Compound; Space group; System; Theory; Remark; Result; observed
intermetallic MgY2NiCu; Cmmm, no. 65; -; PBEsol; -; formation energy per atom -0.31 eV atom⁻¹; -
(0001) trigonal tellurium surface; P3_121, no. 152; 4.0 Å slab; PBE; -; specific surface energy 0.42 J m⁻²; -
orthorhombic GeS; Pnma; sheet, 4 layers; optB86b-vdW; -; calculated lowest direct band-gap energy E_dir 1.459 eV; bulk GeS (Pnma): smallest direct gap 1.6 eV (single crystal, room-temperature absorption)
Si2CGe; P3m1; neutral H interstitial, 36-atom cell, from the pure elements; PBE; -; E_f 0.37 eV; -
intermetallic Lu2CoAl8; Cmmm, no. 65; substitutional lanthanum impurity at the lutetium site, 1 out of 6; PBEsol; -; "lattice parameter along the a axis 5.875 Å; unit-cell parameter b 5.889 Å; lattice parameter c 10.99 Å; average distance from the dopant site to its 12 nearest neighbors 2.998 Å; volume change per atom 1.609 %"; -
ordered W0.75Mo0.25B2; P3m1, no. 156; -; PET-MAD-S 1.6 (machine-learned potential); -; "G_Hill 188.8 GPa; Hill Young's modulus EH 457.6 GPa; second-order elastic constant C11 484.4 GPa; second-order elastic constant C12 126.0 GPa; second-order elastic constant C13 153.2 GPa; second-order elastic constant C33 562.5 GPa"; -
magnesium cadmium zinc oxide (MgCdZnO3); Cm, no. 8; (010) facet, 10.0 Å slab; r2SCAN+D3(BJ); doubtful: it includes the strain energy of another functional's geometry; specific surface energy 1.32 J m⁻²; -
Ta2ReRu; Fm-3m; (110) surface, 9.0 Å film; PBEsol; -; N(E) within ~0.2 eV of EF 0.703 states/eV per atom; -
(110) intermetallic MnFe2Co surface; P4mm, no. 99; 6.0 Å slab; r2SCAN; -; magnetic moment per atom 2.74 μB/atom; -
antifluorite K2O; Fm-3m; neutral O vacancy, 48-atom cell; r2SCAN; -; "average outward displacement of the defect's nearest neighbors 0.213 Å; maximum host-atom displacement Δr_max 0.213 Å"; -
(10-10) ordered Cs0.5Rb0.5Cl surface; P-3m1, no. 164; 12.0 Å slab; PBEsol; -; E_vac − E_CBM 1.75 eV; -
HfSeTe; P3m1; sheet, 2 layers; rev-vdW-DF2; doubtful; work function φ 4.99 eV; -